DFT results

With DFT-LDA, we obtain for PbHfCSn (Pmm2) a volume per atom of 22.3 Å3/atom.
With DFT-LDA, we obtain for hexagonal AlB2As3 (P-6m2) (pressurized to 6 GPa) a volume per atom of 15.6 Å3/atom.
Experimentally, SrTiO3 (Pm-3m) at ambient pressure has a volume of 11.85 Å³/atom (diffraction). With rigid-ion Morse (force field), we obtain for orthorhombic SrTiO3 (Amm2) (pressurized to 1.5 GPa) a volume per atom of 12.0 Å3/atom.
In the lab, unstrained HfSiSe (P4/nmm) shows a volume of 18.27 Å³/atom (diffraction). With PET-OMat-S (machine-learned potential), we obtain for tetragonal HfSiSe (P4/nmm) ((001) biaxial strain, ε = -1%) (remark: doubtful: it relaxed to a cell whose proportions differ from the given one's by over 8%) a volume per atom of 18.9 Å3/atom.